C2HgN2S2 (C2/m) (at 1 GPa) was studied in r²SCAN+D3(BJ) (remark: without LO-TO splitting), where its highest phonon wavenumber at q = 0 (without LO–TO splitting) equals 2144 cm-1. When C2HgN2S2 (C2/m) at ambient pressure is measured, the highest zone-centre phonon is 2112 cm⁻¹ (Raman spectroscopy). SrScAgTe3 (Cmcm) was studied in HSE06 hybrid DFT, where its lowest q = 0 optical phonon frequency ν$_{opt}$ (minus sign if imaginary) equals 38.32 cm-1. Ca$_2$OTe (P4/nmm) was studied in MS-B86bl, where its average volume per atom equals 24 Å³ per atom. Within HSE06 hybrid DFT, HfCu (P4/nmm) (on the lattice of HfPd) is found to have a lowest q = 0 optical phonon frequency ν$_{opt}$ (minus sign if imaginary) of 112.3 cm-1. B$_3$AlP$_2$Sb$_2$ (P3m1) was studied in MACE-MPA-0 (machine-learned potential), where its G$_{VRH}$ equals 40.13 GPa, its isotropic Young's modulus in the Voigt–Reuss–Hill (VRH) scheme equals 105.6 GPa, its c$_{11}$ equals 142.0 GPa, its c$_{12}$ equals 68.87 GPa, its c$_{13}$ equals 59.96 GPa and its c$_{33}$ equals 208.3 GPa. Bi$_4$SeTe$_5$ (R$\bar{3}$m) (ε_[1$\bar{1}$00] = +0.8%, uniaxial) was studied in GFN1-xTB (tight binding), where its strain energy per atom equals 0.173 meV atom⁻¹ and its tension-positive uniaxial stress equals 0.222 GPa. NaBa$_2$AgBr$_6$ (R3) was studied in DFT (PBEsol), where its computed energy gap equals 2.9 eV. LaYSeS (R3m) was studied in HSE06 hybrid DFT, where its computed energy gap equals 0.0 eV. Ag$_2$CdSiS$_2$Se$_2$ (Fmm2) was studied in DFT (PBEsol), where its computed min. direct gap equals 0.614 eV. Sc2GeTe (P63/mmc) (+3.6% uniaxial strain along [11-20], other dimensions held) was studied in r2SCAN meta-GGA, where its average DOS within approximately ±0.2 eV of the Fermi level equals 0.151 states/eV per atom, its strain energy per atom equals 11.34 meV atom⁻¹ and its tension-positive uniaxial stress equals 4.206 GPa. Within MS-B86bl, WNiGa (P-62m) is found to have an average DOS within approximately ±0.2 eV of the Fermi level of 1.031 states/eV per atom. Within HSE06 hybrid DFT, AgCu (P4/mmm) is found to have a computed energy gap of 0.0 eV. Within DFT (PBEsol), Sn$_2$Ge$_3$ (R$\bar{3}$m) is found to have an average DOS within approximately ±0.2 eV of the Fermi level of 0.098 states/eV per atom. Within PBEsol+D3, ZnSnSeO$_6$ (P312) is found to have an E$_f$ of -1.0 eV per atom. InGeBi (Cm) was studied in HSE06 hybrid DFT, where its lowest q = 0 optical phonon frequency ν$_{opt}$ (minus sign if imaginary) equals 23.92 cm-1. Zr2CoGe (P21/m) was studied in MS0, where its average DOS within approximately ±0.2 eV of the Fermi level equals 0.902 states/eV per atom. Within HSE06 hybrid DFT, Ti$_2$V$_2$Au (I4/mmm) is found to have an average volume per atom of 15 Å³ per atom. Within HSE06 hybrid DFT, Pb$_4$ZnS$_5$ (R$\bar{3}$m) is found to have an average volume per atom of 24 Å³ per atom. Within DFT (PBEsol), Ca$_2$Mg$_2$SnGe (Imma) is found to have an E$_f$ of -0.6 eV per atom. ZrNbSi$_2$O$_7$ (C2) (keeping the ZrVSi$_2$O$_7$ lattice) was studied in r2SCAN meta-GGA (remark: doubtful: a missing or small moment may come from starting with too little spin, or none), where its average DOS within approximately ±0.4 eV of the Fermi level equals 0.308 states/eV per atom. LaPd$_2$Al (Pmmn) (keeping the SrPd$_2$Al lattice) was studied in r2SCAN meta-GGA, where its λ equals 0.441 and its electron mean free path at 300 K equals 5.486 nm. Within HSE06 hybrid DFT, ZB InP (ε_[110] = +2.4%, uniaxial) is found to have a computed energy gap of 1.2 eV. When unstrained InP (F-43m) is measured, the band gap is 1.35 eV (300 K). Within HSE06 hybrid DFT, Ag$_2$Al$_2$SSe$_3$ (C2) (+3.6% uniaxial deformation along [100], cell otherwise fixed) is found to have a computed min. direct gap of 2.343 eV. Within rVV10, TaMo$_3$Se$_7$Te (P3m1) is found to have an average volume per atom of 22 Å³ per atom. CsCl-type CoSi (ε_[001] = -0.5%, uniaxial) was studied in HSE06 hybrid DFT, where its computed energy gap equals 0.0 eV. ZrTa3O6 (R-3) was studied in r²SCAN+D3(BJ)-ATM (remark: doubtful: it includes the strain energy of another functional's geometry), where its E$_f$ equals -2.9 eV per atom. MgGeN2 (I-42d) (-1.2% biaxial strain in the (110) plane) was studied in r2SCAN meta-GGA, where its unit cell dimension a equals 4.670 Å, its lattice parameter c equals 8.474 Å, its density equals 4.492 g/cc, its mean NN distance equals 1.912 Å, its shortest Mg–X distance (X in the first shell) equals 2.064 Å and its longest Mg bond length in the first coordination shell equals 2.077 Å. When unstrained MgGeN2 (Pna21) is measured, the density is 4.41 g/cm³ (X-ray density, X-ray powder diffraction). Ca$_3$AsBrCl$_2$ (P4/mmm) was studied in DFT (PBEsol), where its E$_f$ equals -2.0 eV per atom. SrCu$_4$P$_2$ (R$\bar{3}$m) was studied in MS0, where its average volume per atom equals 15 Å³ per atom. CsRbHgGeSe$_4$ (I222) was studied in DFT (PBEsol), where its hole effective mass m$_h$* harmonically averaged over directions equals 0.579 m_e, its G$_{VRH}$ equals 8.86 GPa, its isotropic Young's modulus in the Voigt–Reuss–Hill (VRH) scheme equals 23.33 GPa, its Γ-point frequency of the computational cell's topmost phonon branch equals 264.1 cm-1, its enthalpy of mixing ΔH$_{mix}$ from the I$\bar{4}$2m end members Rb$_2$HgGeSe$_4$ and Cs$_2$HgGeSe$_4$ equals 2.263 meV atom⁻¹ and its Poisson's ratio from the Hill-averaged bulk and shear moduli equals 0.316. Within r2SCAN meta-GGA, CsTaO$_3$ (R$\bar{3}$) is found to have an E$_f$ of -2.8 eV per atom. B$_4$AlSb$_3$As$_2$ (Imm2) (ε_[001] = +1.5%, uniaxial) was studied in r2SCAN meta-GGA, where its lowest q = 0 optical phonon frequency ν$_{opt}$ (minus sign if imaginary) equals 61.14 cm-1.